Calculated properties

[DFT-r2SCAN] trigonal Ag2RaS4Sn (P3_121): mean atomic volume = 27 Å³/atom
[DFT-r2SCAN] Sc8InSe3S9 (P-3m1): mean atomic volume = 24 Å³/atom
[DFT-r2SCAN] trigonal PdSi9 (P-3m1): mean atomic volume = 19 Å³/atom
[r²SCAN+U] LaMn3Fe4O12 (Im-3): mean atomic volume = 11 Å³/atom
[DFT-r2SCAN] rhombohedral Cr4S7TeZn (R3m): mean atomic volume = 19 Å³/atom
[DFT-r2SCAN] orthorhombic BaO8SeV2 (Pnma): mean atomic volume = 14 Å³/atom; vs observed: volume = 14.02 Å³/atom (296 K, diffraction)
[DFT-r2SCAN] tetragonal Ba8Hf6O19 (P4/nmm): mean atomic volume = 16 Å³/atom
[DFT-r2SCAN] cubic AgCo4Sb12 (Im-3): mean atomic volume = 22 Å³/atom
[DFT-r2SCAN] orthorhombic MnO6Ti2 (Pnnm): mean atomic volume = 10 Å³/atom
[DFT-PBEsol] monoclinic C2CeN2Zr3 (P2_1/m): mean atomic volume = 13 Å³/atom
[DFT-r2SCAN] hexagonal Be2Co3U (P6/mmm): mean atomic volume = 12 Å³/atom
[DFT-r2SCAN] orthorhombic As6CuPd2 (Pca2_1): mean atomic volume = 18 Å³/atom
[revTPSS] trigonal Au8Hf (P-31m): mean atomic volume = 17 Å³/atom
[r²SCAN+rVV10] hexagonal B6ErHoW (P6mm): mean atomic volume = 10 Å³/atom
[DFT-r2SCAN] tetragonal Ge4HfNb3Sb3Te (P4mm): mean atomic volume = 20 Å³/atom
[r²SCAN+U] BaMn3(P2O7)2 (P21/c): mean atomic volume = 13 Å³/atom; vs observed: volume = 12.66 Å³/atom (293 K, diffraction)
[DFT-r2SCAN] hexagonal FK2 (P6_3/mmc): mean atomic volume = 32 Å³/atom
[DFT (LDA)] cubic Ba3O4Ra (Pm-3m): mean atomic volume = 21 Å³/atom
[r²SCAN+rVV10] monoclinic Pd2SbTe3 (Cm): mean atomic volume = 24 Å³/atom
[DFT-r2SCAN] tetragonal B2BeC2 (I-42d): mean atomic volume = 6 Å³/atom
[B3LYP] tetragonal B15Cu16InS32 (P-4): mean atomic volume = 15 Å³/atom
[DFT (LDA)] rhombohedral Ti7CdC6H2 (R-3m): mean atomic volume = 10 Å³/atom
[DFT-r2SCAN] trigonal Ce6InO12 (P-3m1): mean atomic volume = 14 Å³/atom
[r²SCAN+U] monoclinic Ga3LiNi8O16 (Pm): mean atomic volume = 10 Å³/atom
[r²SCAN+D4] monoclinic AsO4Sb (P2_1/m): mean atomic volume = 15 Å³/atom; vs observed: volume = 14.65 Å³/atom (diffraction)
[DFT-r2SCAN] hexagonal Se3TeW2 (P6_3/mmc): mean atomic volume = 23 Å³/atom
[r²SCANh] cubic In5LiS4Se4 (F-43m): mean atomic volume = 24 Å³/atom
[DFT-PBEsol] hexagonal BeNi2V (P6_3/mmc): mean atomic volume = 11 Å³/atom
[DFT-r2SCAN] Ac3Se4 (I-43d): mean atomic volume = 30 Å³/atom
[DFT-r2SCAN] cubic GeW15 (Pm-3m): mean atomic volume = 16 Å³/atom
[DFT-r2SCAN] LiSr4GdAg6(AsO4)6 (P-1): mean atomic volume = 15 Å³/atom
[r²SCAN+D4] trigonal Li2N2U (P-3m1): mean atomic volume = 12 Å³/atom